Simulation summary

VFe2 (No. 139) by r²SCAN (remark: doubtful) -> ΔE_f -0.1 eV per atom
CrCo3 (No. 139), under biaxial strain of -1% in the (001) plane by GGA-PBEsol (remark: doubtful) -> volume 10 A^3/atom
CrAu3 (No. 194), parallel (FM) spin order by optB86b-vdW -> magnetic moment 1.1 μB per atom
Ta3MnIr4 (No. 65) by PET-OMat-S (machine-learned potential) -> lowest optical-branch frequency at the BZ center (negative for an imaginary mode) 76.84 cm⁻¹
V2MoO8 (No. 35), +1.5% uniaxial deformation along [100] by r²SCAN -> a 3.710 Å, ρ 3.773 g/cc, ⟨d_NN⟩ 1.735 Å, maximum first-shell bond length around molybdenum 1.900 Å, average transverse strain -0.606 %; vs experiment: V2MoO8 (Cmm2): a = 3.62, b = 19.4, c = 4.13 Å (diffraction, on the paper's own axes)
Zr3TiS (Pm-3m) by MACE-MPA-0 (machine-learned potential) -> B_0 107 GPa
Pb3Au2Zn2P4 (P-3m1) by r²SCAN -> volume 22 A^3/atom
Ti2Ni4ZnAl (No. 164) by BEEF-vdW -> density of states N(E) averaged over approximately E_F ± 0.2 eV 0.848 states/eV per atom